First-principles data

Compound & Space group & System & Method & Remark & Result & observed \\
\hline
cubic yttrium platinum tin germanide Y4Pt4Sn3Ge & P-43m, No. 215 & - & r²SCAN & - & electronic DOS in a window of about ±0.4 eV centered on the Fermi energy 0.865 states/eV per atom & - \\
Hf3Zr2 & C2/m & (001) surface, 14.5 Å film & GGA-PBE & - & electronic DOS in a window of about ±0.2 eV centered on the Fermi energy 1.335 states/eV per atom & - \\
rhombohedral ordered InP0.2As0.8 & R3m, No. 160 & - & GGA-PBEsol & without LO-TO splitting & highest optical phonon frequency at Γ 308 cm-1 & - \\
trigonal ordered CdS0.5Se0.5 & P3m1, No. 156 & As on the S site (site 2 of 2), x_As = 25% & GGA-PBEsol & doubtful & total spin moment per cell 0.172 Bohr magnetons; highest spin moment of any atom 0.058 Bohr magnetons & - \\
rhombohedral platinum telluride PtTe & R-3m, No. 166 & biaxially strained by +1% in the (0001) plane & SCAN & - & electronic DOS in a window of about ±0.4 eV centered on the Fermi energy 0.447 states/eV per atom & - \\
monoclinic hafnium vanadium selenide HfVSe4 & C2/m, No. 12 & - & GGA-PBEsol & - & total magnetic moment per atom 0.2 μB/atom & - \\
tetragonal ordered Hg0.5Cd0.5Te & P-4m2, No. 115 & - & GGA-PBEsol & - & bulk modulus B0 42 GPa & - \\
orthorhombic SrPbZrTiO6 & Pmm2, No. 25 & - & GGA-PBE & doubtful & conduction-band effective mass 0.83 m_0 & - \\
hexagonal Ti & P6/mmm, No. 191 & (0001) facet, 10.3 Å thin film & spline MEAM (force field) & - & surface energy per unit area 2.0 J/m^2 & Ti (P63/mmc): mean surface energy = 1.7 J/m² \\
monoclinic In4Al2N5P & Cm, No. 8 & Ga on the Al site (site 2 of 2), 1 out of 4 & GGA-PBEsol & - & electronic DOS in a window of about ±0.4 eV centered on the Fermi energy 0.062 states/eV per atom & - \\
monoclinic Ni-Al compound NiAl3 & C2/m, No. 12 & (010) facet, 5.6 Å thin film & rev-vdW-DF2 & - & electronic DOS in a window of about ±0.2 eV centered on the Fermi energy 0.576 states/eV per atom & - \\
δ-AuSn & P6_3/mmc, No. 194 & Sb on the Sn site, 1 out of 16 & GGA-PBE & - & substitution energy 0.2 eV & - \\
monoclinic Zn2GeP2Cl2 & C2, No. 5 & isolated sheet, 2 monolayers & PBE+D3(BJ) & doubtful & IP 4.1 eV & - \\
bismuth sulfide Bi2S3 & - & Br on the S site (3-fold site) in a sheet, 1 out of 18 & MACE-MPA-0+D3(BJ) (machine-learned potential) & - & substitution energy -0.7 eV & - \\
In2Si2O7 & C2/m & (110) surface, 10.4 Å film & HSE06@PBE & - & calculated minimum direct band gap 4.351 eV & - \\
tetragonal ThOS & P4/nmm, No. 129 & - & GGA-PBEsol & - & cell volume per atom 17 Å3/atom & volume = 17.66 Å³/atom (diffraction) \\
alpha-cristobalite-like CO2 & - & (001) facet, 7.0 Å thin film & GGA-PBEsol & - & avg. NN distance rNN 1.322 Å; separation of the film's two opposite outermost atomic planes 7.008 Å; shortest interatomic distance d_min 1.186 Å & - \\
trigonal yttrium scandium aluminum nitride YScAlN3 & P3m1, No. 156 & Zn on the Al site, 1 out of 4 & GGA-PBEsol & doubtful: the moment doesn't fit the electron count, so bands are partly filled on this k-mesh & total spin moment per cell 0.643 Bohr magnetons; highest spin moment of any atom 0.061 Bohr magnetons & - \\
trigonal HfMoSi2C4 & P3m1, No. 156 & Fe on the Mo site, 1 out of 4 & GGA-PBE & - & substitution energy 0.0 eV & - \\
Hf2N2S & P-3m1 & C substituting for N, 25% C & GGA-PBE & - & lattice constant a 3.616 Å; c-axis lattice parameter 6.432 Å; mean distance between the dopant and its 4 nearest neighbours 2.149 Å; relative change in volume per atom 1.701 % & - \\
monoclinic molybdenum rhenium sulfide Mo3ReS8 & Cm, No. 8 & isolated sheet, 2 monolayers & LDA & - & calculated band gap Eg 0.0 eV & - \\
rhombohedral ordered Sn0.25Si0.25Ge0.5 & R3m, No. 160 & In on the Sn site, 1 out of 7 & GGA-PBE & doubtful: it includes the strain energy of another functional's geometry & substitution energy 0.3 eV & - \\
trigonal HfPt3Se4Te4 & P3m1, No. 156 & isolated sheet, 2 monolayers & rev-vdW-DF2 & doubtful & IP 5.5 eV & - \\
cubic Sc-In compound Sc3In & Pm-3m, No. 221 & - & GGA-PBEsol & - & electronic DOS in a window of about ±0.2 eV centered on the Fermi energy 1.778 states/eV per atom; average Fermi velocity 1.805 10⁵ m/s & - \\